DFT results

wakefieldite (YVO4) by hybrid DFT (HSE06) => theoretical electronic band gap 4.49 eV [lab value: optical gap = 3.78 eV (at an unstated temperature, by optical absorption, on a single crystal)]
PdNiAgIn2 (space group #156), at 4 GPa by vdW-DF3-opt1 => theoretical electronic band gap 0.00 eV